First-principles data

Compound & Symmetry & System & Method & Remark & Result & experiment \\
\hline
trigonal Ir$_{3}$Co$_{7}$ & P3m1, No. 156 & at 5 GPa & r²SCAN & - & volumetric strain -1.864 % & - \\
tetragonal Sn$_{4}$As & I4/mmm, No. 139 & - & GGA-PBE & - & mean density of states in a window of roughly ±0.2 eV centred on E$_{F}$ 0.564 states/eV per atom & - \\
GaAlN2 & Cm & Cm order with 56% unlike pairs & HSE06 & - & theoretical E$_{gap}$ 4.13 eV & - \\
rhombohedral B$_{7}$N$_{4}$P$_{3}$ & R3m, No. 160 & - & GGA-PBEsol & - & mean atomic volume 8.2 Å³/atom & - \\
trigonal Ba$_{2}$GeTe$_{3}$ & P-3m1, No. 164 & - & GGA-PBE & - & mean atomic volume 38.1 Å³/atom & - \\
monoclinic CdSnCu$_{2}$S$_{4}$ & C2, No. 5 & - & r²SCAN+D3(BJ) & - & mean density of states in a window of roughly ±0.4 eV centred on E$_{F}$ 0.395 states/eV per atom & - \\
monoclinic Pt$_{4}$GeSi$_{3}$ & Pm, No. 6 & - & PET-OMat-S (machine-learned potential) & - & E$_{form}$ -0.61 eV/atom & - \\
monoclinic EuGaO$_{3}$ & C2/m, No. 12 & - & HSE06 & - & magnetic moment per atom 1.20 μ_B/atom & - \\
MnP-type NiGe & - & +2.25% shear strain between [001] and [010] & GGA-PBE & - & strain energy 1.600 meV/atom; shear stress τ 1.618 GPa & - \\
L10 PtFe & P4/mmm, No. 123 & at 6 GPa & r²SCAN & - & magnetic moment per atom 0.00 μ_B/atom & PtFe (P4/mmm) at ambient pressure: net moment = 1.7 μB/atom \\
rhombohedral Hf$_{2}$Zr$_{3}$O$_{10}$ & R-3m, No. 166 & - & GGA-PBE & - & unit-cell edge length a 3.606 angstrom; lattice parameter c 44.17 angstrom; D$_{calc}$ 7.918 g/cm^3; mean nearest-neighbour distance 2.200 angstrom; d$_{min}$(O–first shell) 2.187 angstrom; first-shell O bond distance (max.) 2.229 angstrom & - \\
tetragonal MnFeNi$_{6}$ & P4/mmm, No. 123 & - & LDA & doubtful: it includes the strain energy of another functional's geometry & E$_{form}$ -0.05 eV/atom & - \\